Computed values

We ran HSE03+SOC on MoPtGe in Pnma, no. 62 and found that its computed E_gap is 0.00 eV.
We ran LDA on FeMn3Pt3 in P1 and found that its computed E_gap is 0.00 eV.
When MgNbCo2 in Fm-3m is calculated with PBEsol+DMFT, the computed E_gap is 0.00 eV.
We ran TASK on VRh in P4/mmm (+2% uniaxial strain along [100], other dimensions held) and found that its computed E_gap is 0.00 eV.
We ran HSE06 on SnZn3 in Pm-3m and found that its computed E_gap is 0.00 eV.
We ran LDA on Cu3Al2GaSe6 in C2 and found that its computed E_gap is 0.44 eV.
We ran r2SCAN on VNi5 in F-43m, no. 216 (on the lattice of TaNi5) and found that its computed E_gap is 0.00 eV.
When CuSn3O4 in I4mm is calculated with HSE06+D3(BJ) (remark: not the ground state; doubtful), the computed E_gap is 1.18 eV.
We ran GLLB-SC on WSSe in P-6m2, no. 187 (+1% biaxial strain in the (0001) plane) and found that its computed E_gap is 0.82 eV. Measurements on WSSe (P3m1) find an optical gap of 1.89 eV (film, 1 layer, 4 K, reflectance contrast and photoluminescence).
We ran SCAN+rVV10 on MgAl2HfO6 in R3, no. 146 and found that its computed E_gap is 5.87 eV.
We ran HISS on TiCr2AlC2 in P6_3/mmc, no. 194 (+1% uniaxial strain along [0001]) and found that its computed E_gap is 0.00 eV.
When Nb2RuIrO8 in Imm2, no. 44 (+1.5% biaxial strain in the (001) plane, other dimensions held) is calculated with HSE06, the computed E_gap is 1.44 eV.